Q: What does r2SCAN+rVV10 give for Ta2MoCo [P4/mmm]?
A: The volume per atom is 15.3 Å³/atom.

Task: estimate the r²SCAN result for AgCo₂Y [P4/mmm, tetragonal] (lattice fixed to that of ScCo₂Ag).
Answer: magnetic moment 0.43 μB/atom

Q: What does PET-OMat-S (machine-learned potential) give for ordered Hf₅Zn₀.₅Cd₀.₅ [I4/mmm, tetragonal]?
A: The polycrystalline transverse sound velocity is 1.819 km s⁻¹ and the Θ_D (elastic) is 217.3 K.

Q: What does PBEsol give for TiCu₃LiTe₄ [P4̄3m, cubic] (+1.5% equibiaxial strain in (111))?
A: The volume per atom is 24.4 Å³/atom.

Q: What does rVV10 give for IrMoTa₂ [Fm3̄m, cubic]?
A: The volume per atom is 16.8 Å³/atom.

Q: What does PBEsol give for VHfWO₆ [P312, trigonal] (remark: not the ground state)?
A: The magnetic moment is 0.32 μB/atom.

Q: What does PBEsol give for HgIn₄SeTe₂ [P2/m, monoclinic] (4 GPa)?
A: The calculated energy gap is 0.00 eV.

Task: estimate the LDA result for MgBaN₁₂ [F222, orthorhombic] (remark: doubtful).
Answer: hole effective mass (harmonic mean over directions) 1.784 m_e

Q: What does r²SCAN give for HfGe [Fm3̄m, cubic] (remark: doubtful: two programs disagree under PBEsol)?
A: The electrical resistivity at 300 K is 24.4 μΩ cm.
Experiment gives HfGe (Pnma) a resistivity of 160 μΩ cm (polycrystal, 293 K, four-probe).

Task: estimate the r²SCAN result for tantalum(II) oxide (TaO) [R3̄m, rhombohedral] (8 GPa).
Answer: length of lattice vector a 2.779 Å, c lattice constant 9.587 Å, density 15.30 g/cc, mean nearest-neighbor separation 2.264 Å, shortest Ta–X distance (X in the first shell) 2.264 Å and longest Ta bond length in the first coordination shell 2.264 Å

Task: estimate the PBEsol result for ZnAgZr₄ [P4/mmm, tetragonal].
Answer: electrical resistivity at 300 K 56.1 μΩ cm

Task: estimate the WC result for KNa2Au3P2 [R-3m].
Answer: ΔH_f -0.42 eV/atom

Q: What does AM05 give for Ba2AuAs [R-3m]?
A: The electron effective mass is 0.25 m_e.

Task: estimate the r²SCAN result for Pb₃Sn₂S₂Te₃ [Cm, monoclinic] (remark: doubtful).
Answer: electron effective mass 0.16 m_e

Q: What does r²SCAN give for CuZn₃ [Pmmm, orthorhombic]?
A: The DOS within ~0.2 eV of E_F is 0.239 states/eV per atom, the average band velocity magnitude at E_F is 11.41 10⁵ m/s, the directionally averaged bare plasma frequency is 9.129 eV and the direction-averaged ρλ is 8.171 10⁻¹⁶ Ω m².

Task: estimate the HSE06 result for CoNiCu₂ [P4/mmm, tetragonal] (remark: without LO-TO splitting).
Answer: highest Γ-point phonon frequency 264 1/cm

Q: What does HSE06 give for InZn₂AuLa [F222, orthorhombic]?
A: The calculated energy gap is 0.00 eV.

Q: What does rVV10 give for Te4Sb3AsI4 [Cm]?
A: The length of lattice vector a is 13.62 Å, the lattice constant b is 8.596 Å, the c lattice constant is 10.07 Å, the density is 5.460 g/cc, the mean nearest-neighbor separation is 3.004 Å and the cell angle beta (conventional cell) is 131.3 °.

Task: estimate the PBEsol result for Zr₃C₂ [P3̄m1, trigonal] (+1.5% equibiaxial strain in (112̄0)).
Answer: softest optical mode frequency at q = 0 (negative if unstable) 119.4 1/cm

Q: What does PET-OMat-S (machine-learned potential) give for Hg₂Cd₅S₆Se [Imm2, orthorhombic] (uniaxially strained by -1% along [100])?
A: The strain energy is 0.377 meV per atom and the stress along the uniaxial loading direction (positive for tension) is -0.464 GPa.

Q: What does PET-OMAD-S (machine-learned potential) give for Zn₂La₂PSbO₂ [P4mm, tetragonal] (uniaxially strained by +3% along [100])?
A: The volume per atom is 19.1 Å³/atom.

Q: What does r²SCAN give for AlMgGa₄Ni₆ [I4/mmm, tetragonal]?
A: The DOS within ~0.4 eV of E_F is 0.501 states/eV per atom.

Q: What does r²SCAN give for Na₄SiCN₄ [C2/m, monoclinic] (remark: without LO-TO splitting)?
A: The highest Γ-point phonon frequency is 1976 1/cm.

Task: estimate the r²SCAN result for AlIn₂AsSb₂ [P3m1, trigonal] (+1% equibiaxial strain in (0001)).
Answer: length of lattice vector a 4.482 Å, c lattice constant 21.66 Å, density 5.069 g/cc, mean nearest-neighbor separation 2.677 Å, shortest In–X distance (X in the first shell) 2.652 Å and longest In bond length in the first coordination shell 2.839 Å

Task: estimate the HSE06 result for NiAs-type IrSn [P63/mmc].
Answer: softest optical mode frequency at q = 0 (negative if unstable) 106.9 1/cm

Q: What does PET-OMat-S (machine-learned potential) give for RhAl3 [Pmmn]?
A: The volume per atom is 14.7 Å³/atom.

Q: What does rVV10 give for TiWS2Te2 [P-6m2] (-2% uniaxial strain along [11-20]) (remark: doubtful: the cells may be in different spin or electronic states, so their differences needn't come from the stated change)?
A: The magnetic moment is 0.01 μB/atom.

Q: What does PET-OMAD-S (machine-learned potential) give for SnAg₂Au₂Sb [R3m, rhombohedral] (remark: without LO-TO splitting)?
A: The highest Γ-point phonon frequency is 155 1/cm.

Task: estimate the r²SCAN result for ordered AlP₀.₂₅As₀.₇₅ [C2/m, monoclinic].
Answer: average distance from Al to its 6 nearest neighbors 2.604 Å

Task: estimate the BEEF-vdW result for Hf₃CuN₄ [Pm3̄m, cubic].
Answer: volume per atom 11.4 Å³/atom

Task: estimate the SevenNet-0 (machine-learned potential) result for SnCoCl₄F₂ [P1̄, triclinic].
Answer: volume per atom 23.0 Å³/atom

Q: What does r²SCAN give for Zn2GeSiN4 [Pm]?
A: The mean Ge-site bond distance (CN = 4) is 1.890 Å.